thorium platinum silicide (ThPt₂Si₂) (P4/nmm, no. 129) ((001) biaxial strain, ε = -1%) was studied in r2SCAN meta-GGA, where its atomic volume equals 17.8 A^3/atom.
BaSnO3 (P63/mmc) was studied in DFT (PBE) (remark: doubtful), where its formation energy per atom equals -1.94 eV/atom.
Within DFT (PBE), half-Heusler ZrCoBi (ε = -1.5% along [001], all other strain components zero) is found to have a lowest optical-branch frequency at the BZ center (negative for an imaginary mode) of 172.1 cm-1.
A 2D sheet of ordered In₀.₅Ga₀.₅S (at the lattice parameters of InGaSe₂) was studied in PET-OMAD-S+D3(BJ) (machine-learned potential) (remark: without LO-TO splitting), where its highest optical phonon frequency at Γ equals 300 cm-1.
Within DFT (PBEsol), Mg3Hg (Pm-3m) (on the lattice of Mg3In) (remark: doubtful) is found to have an average Fermi velocity of 10.04 10⁵ m/s.
Within WC, scandium lutetium aluminum oxide (ScLuAl₂O₆) (Pmma, no. 51) is found to have a computed minimum direct band gap of 3.677 eV.
Be10ZnCdO12 (P1) (+2% biaxial strain in the (010) plane) was studied in DFT (PBE), where its strain energy per atom equals 6.379 meV per atom and its mean in-plane stress σ_∥ (positive = tensile) equals 6.361 GPa.
As measured, unstrained LaAlO3 (amorphous) has a band gap of 5.6 eV. Within HSE06@PBE, cubic LaAlO3 (Pm-3m) (-1.5% biaxial strain in the (001) plane) is found to have a computed bandgap of 4.86 eV.
Within r2SCAN meta-GGA, ordered Si₀.₅Ge₂.₅N₄ (R3̄m, no. 166) (shear strain of +2.25% between the [112̄0] and [11̄00] directions) is found to have a computed bandgap of 2.49 eV.
Within HSE06@PBE, BaSrZr2O6 (P4/mmm) is found to have a computed minimum direct band gap of 5.457 eV.
Within r2SCAN meta-GGA, stannite Cu2HgSiTe4 (I-42m) is found to have a formation energy per atom of -0.15 eV/atom.
As measured, unstrained ZnS (4H, P63mc) has a band gap of 3.85 eV. Within HSE06@PBE, 4H-ZnS (P63mc) (+0.8% biaxial strain in the (0001) plane) is found to have a computed minimum direct band gap of 3.384 eV.
Within DFT (PBEsol), indium aluminum oxide (InAlO₃) (R3c, no. 161) (remark: without LO-TO splitting) is found to have a highest optical phonon frequency at Γ of 676 cm-1.
In experiments on Si (Fd-3m), the volume is 20.02 Å³/atom (diffraction). Within DFT-LDA, hexagonal diamond Si (P63/mmc) is found to have an atomic volume of 19.6 A^3/atom.
Within GLLB-SC, tantalum nitride (TaN) (I4₁md, no. 109) ((001) biaxial strain, ε = -2%) is found to have an electron effective mass of 0.45 m0.
Within WC, ordered Hg₀.₅Zn₀.₅Al₃ (P4/mmm, no. 123) ((110) biaxial strain, ε = +1.2%) is found to have a near-Fermi-level density of states (DOS, window half-width ≈ 0.2 eV) of 0.365 states/eV per atom.